Compound & Space group & Theory & Remark & Result & measured \\
\hline
Mg$_6$Pd & #63 & PBE & - & formation energy from the elements -0.24 eV/atom & Mg6Pd (Mg6Pd intermetallic, F-43m): formation enthalpy -197.4 kJ/mol, or -0.2923 eV/atom (direct drop calorimetry) \\
GaRhI$_6$ & #43 & r2SCAN & - & formation energy from the elements -0.42 eV/atom & - \\
K$_2$Zr(PO$_4$)$_2$ & #147 & r²SCAN+rVV10 & - & compression modulus 45 GPa & - \\
TmLuO$_3$ & #155 & PBEsol & 4f moments left out & net magnetization 0.00 Bohr magnetons per atom & - \\